Computed values

PET-OMAD-S (machine-learned potential) predicts that the gallium aluminum phosphide GaAlP₂ in P3m1 (lattice parameters set to GaAlAs₂ values) has a bulk modulus K of 48 GPa. DFT (PBEsol) gives KLaHfBiO₆ in F-43m a volume of 15 Å3/atom. AM05 gives CuIn₂GeO₆ in P-6m2 a maximum spin magnetic moment on a single atom of 0.000 μ_B. MACE-MPA-0 (machine-learned potential) predicts that the strontium titanium lead oxide Sr₂TiPbO₆ in P4/mmm has an elastic constant C44 of 62.42 GPa. DFT (PBEsol) predicts that GeSi₂O₆ in C222 ((010) in-plane biaxial strain of +3%) has a distance from silicon to the furthest atom in its first coordination sphere of 1.634 Å and an out-of-plane strain normal to (010) of -3.751 %. PET-OMAD-S (machine-learned potential) predicts that InAlAsSb in Pmm2 (lattice parameters set to InGaAsSb values) has a modulus of rigidity (Hill average) of 24.94 GPa and a VRH Young's modulus of 64.60 GPa. SCAN predicts that WS3 in P-421m (remark: doubtful: it includes the strain energy of another functional's geometry) has a ΔE (vs. P4/nmm phase) of -162.6 meV/atom. DFT (PBEsol) predicts that Hg3S2Se in P31m (on the lattice of Cd3S2Se) has a mean nearest-neighbour distance of 2.541 Å and a mean distance between the mercury site and the 4 closest atoms of 2.564 Å. PET-OMat-S (machine-learned potential) predicts that Sb₄N₅ in I4/m (remark: without LO-TO splitting) has a maximum zone-center phonon frequency (no LO-TO splitting) of 411 1/cm. DFT (PBEsol) gives the cesium molybdenum fluoride CsMoF₃ in Pm-3m a volume of 16 Å3/atom. DFT (PBEsol) gives the lanthanum lutetium aluminum oxide LaLuAl₂O₆ in Imm2 an E_form of -3.4 eV atom⁻¹. DFT (PBE) predicts that Tl₃As₅O₉ in P31m has an E_form of -1.1 eV atom⁻¹. MACE-MPA-0+D3(BJ) (machine-learned potential) gives the hafnium zirconium oxide HfZr₃O₈ in C222 a lowest zone-center optical phonon frequency (negative if imaginary) of 95.61 1/cm. DFT (PBEsol) gives the barium calcium zirconium oxide Ba₂CaZr₃O₉ in Cmmm (remark: doubtful) a direction-averaged hole mass mh (harmonic mean) of 1.242 m_0. rSCAN gives Zr₂InC MAX phase ((0001) in-plane biaxial strain of -1%) (remark: doubtful: the average over energy may be far from the value at the Fermi level itself, and can even change the other way) a density of electronic states g(E) within roughly 0.2 eV on either side of the Fermi level of 0.265 states/eV per atom. DFT (PBE) gives the scandium indium yttrium nitride Sc₂In₃YN₆ in Cm (remark: doubtful) a direction-averaged hole mass mh (harmonic mean) of 0.793 m_0. rev-vdW-DF2 gives SnSSe in P3m1 (P3m1 chemical order, 40% hetero-pairs) a volume of 25 Å3/atom. In experiments on unstrained HfSiO4 (I41/amd), the volume is 10.73 Å³/atom (diffraction). DFT (PBE) gives HfSiO₄ in F-43m ((111) in-plane biaxial strain of +2%) a volume of 24 Å3/atom. DFT (PBEsol) predicts that Th3Pb2 in P4/mbm has a density of electronic states g(E) within roughly 0.2 eV on either side of the Fermi level of 0.952 states/eV per atom, a modulus of rigidity (Hill average) of 38.52 GPa, a VRH Young's modulus of 99.60 GPa, an elastic constant C11 of 131.2 GPa, an elastic constant C12 of 58.92 GPa and an elastic constant C13 of 58.77 GPa. When unstrained EuS (NaCl type, Fm-3m) is measured, the saturation moment per atom is 3.44 μB (0 K). TPSS predicts that rock-salt EuS (-1.6% [111] uniaxial strain) has a net spin moment of 3.5 Bohr magnetons per atom. PET-OMAD-S (machine-learned potential) gives intermetallic PtCuSn₂ in P-3m1 ((0001) in-plane biaxial strain of +1.6%, no out-of-plane cell relaxation) a strain energy of 6.584 meV/atom and a mean in-plane stress σ∥ (positive = tensile) of 3.239 GPa. DFT-LDA gives In₂SbAs in P-4m2 (P-4m2 chemical order, 67% hetero-pairs) (remark: doubtful: it includes the strain energy of another functional's geometry) an energy relative to the ordered Pmm2 structure of 2.322 meV/atom. When CuO (tenorite, C2/c) is measured, the density is 6.4 g/cm³. DFT (PBE) gives CuO in P42/mmc a lattice parameter a of 2.952 Å, a c-axis length of 5.160 Å, a mass density of 5.873 g/cc, a mean nearest-neighbour distance of 1.960 Å, a shortest center-to-vertex distance in the O coordination polyhedron of 1.960 Å and a distance from oxygen to the furthest atom in its first coordination sphere of 1.960 Å. HSE06@PBE gives ZnAl₆SiN₈ in Pm ((010) in-plane biaxial strain of +1.5%, no out-of-plane cell relaxation) a theoretical smallest direct gap of 4.904 eV.